First-principles data

ordered KGeBr2I0.5Cl0.5 (space group Pm); HSE06; calculated band gap: 3.17 eV
Sn3GaNi2Ca2 (space group Cm), at a pressure of 0.5 GPa; PBEsol; volume: 19.9 Å³ per atom
GeSe2 (space group Fdd2), biaxially strained by +1.2% in the (100) plane; PBEsol; energy relative to the unstrained cell: 0.475 meV/atom; mean in-plane stress, positive in tension: 0.368 GPa
Cr5Pb (space group Cmmm); PBEsol; density of states within about 0.2 eV of the Fermi level: 0.648 states/eV per atom
C3H9Br2IS (space group C2/c), at a pressure of 4 GPa; PBEsol; lowest optical phonon at the zone centre (negative if imaginary): -51.16 cm⁻¹
MoVSiGe3 (space group Cm); r2SCAN; lattice constant a: 8.089 Å; lattice constant b: 4.613 Å; lattice constant c: 9.212 Å; density: 7.593 g/cm³; mean distance to the nearest neighbour: 2.618 Å; β of the conventional cell: 90.09 °
ordered Ge0.9Sn0.1 (space group I-4), biaxially strained by -1.6% in the (001) plane; optPBE-vdW; density of states within about 0.2 eV of the Fermi level: 0.025 states/eV per atom; energy relative to the unstrained cell: 4.483 meV/atom; mean in-plane stress, positive in tension: -1.720 GPa
C8H6Te2 (space group P21/c), at 2 GPa; HSE06+D3; mean electron effective mass: 1.53 electron masses
Pt3Fe4Mn (space group Pm); r2SCAN; formation energy: -0.21 eV per atom
AlGaIn5N7 (space group R3m), uniaxially strained by -1% along [0001]; r2SCAN; energy relative to the unstrained cell: 1.485 meV/atom; uniaxial stress, positive in tension: -3.843 GPa
C4N5S3 (space group P-1); MS-PBEl; density of states within about 0.4 eV of the Fermi level: 0.184 states/eV per atom
GaAgSTe (space group Ima2), at a pressure of 4.5 GPa; HSE06; mean electron effective mass: 0.27 electron masses
ordered K0.4Li0.6Br (space group C2/m); r2SCAN; formation energy: -1.94 eV per atom
Al3Co4Cr (space group P4/mmm); PBEsol; density of states within about 0.2 eV of the Fermi level: 0.613 states/eV per atom; spin polarisation near the Fermi level: 73.00 %; largest spin moment on one atom: 1.435 μB
ZnZrO3 (space group I4/mcm); PBEsol; mean electron effective mass: 0.24 electron masses
In5AuS4Se4 (space group P-42m); PBEsol (remark: without LO-TO splitting); highest zone-center phonon frequency: 337 cm⁻¹
C8H7BrO2 (space group P-1), at a pressure of 4 GPa; r2SCAN+D4; mean electron effective mass: 5.48 electron masses
Pd2PtMn (space group P4/mmm); PBEsol; Poisson's ratio (Hill average): 0.322; longitudinal speed of sound in a polycrystal: 4.799 km/s; transverse speed of sound in a polycrystal: 2.460 km/s; elastic Debye temperature: 338.1 K
TaAs (space group I41md), uniaxially strained by -2% along [100]; PET-OMat-S (machine-learned potential); volume: 17.5 Å³ per atom
Ga3Co2Fe (space group P4/mmm), +3% (001) biaxial strain, out-of-plane dimension fixed; MVS (remark: doubtful: the cells may be in different spin or electronic states, so their differences needn't come from the stated change); density of states within about 0.2 eV of the Fermi level: 0.837 states/eV per atom; spin polarisation near the Fermi level: -42.97 %; largest spin moment on one atom: 2.420 μB
Pd3Pt3ScY5 (space group Imm2); PBEsol (remark: without LO-TO splitting); highest zone-center phonon frequency: 215 cm⁻¹
KIn2TiCl6 (space group R3); HSE06; calculated band gap: 0.00 eV
demicheleite-(Br) (BiSBr) (space group Pnma), +1.2% biaxial strain in the (010) plane; r2SCAN+D3(BJ); volume: 28.0 Å³ per atom [experiment: unstrained BiSBr (Pnma): volume = 26.00 Å³/atom (diffraction)]
BiPd5 (space group Cmme); HSE06; density of states within about 0.4 eV of the Fermi level: 0.424 states/eV per atom
Li3BiO4 (space group P2/c); HSE06+BSE; binding energy of the lowest direct exciton: 0.835 eV; energy of the lowest bright exciton: 2.752 eV
SnPbMgS3 (space group P3m1); r2SCAN; formation energy: -0.85 eV per atom
NiAgCu2 (space group P2/m); SOGGA; volume: 12.3 Å³ per atom
HgZnSeTe (space group Pmn21); MS-B86bl (remark: doubtful: it includes the strain energy of another functional's geometry); formation energy: -0.35 eV per atom
BiTe (space group Fm-3m), +1.5% biaxial strain in the (001) plane; WC; volume: 33.5 Å³ per atom [experiment: unstrained BiTe (Fm-3m): volume = 33.85 Å³/atom (diffraction)]
SnInNi3S2 (space group R-3m), biaxially strained by -1.5% in the (0001) plane; HSE06; density of states within about 0.2 eV of the Fermi level: 0.292 states/eV per atom; energy relative to the unstrained cell: 3.623 meV/atom; mean in-plane stress, positive in tension: -2.459 GPa
anti-CdI2-type Ti2O, strained +2.25% in shear between [0001] and [1-100]; LDA (VWN); density of states within about 0.2 eV of the Fermi level: 0.362 states/eV per atom; mean Fermi velocity: 3.800 10⁵ m/s
MoMgF6 (space group P-31c); HSE06; net magnetic moment: 0.25 μB per atom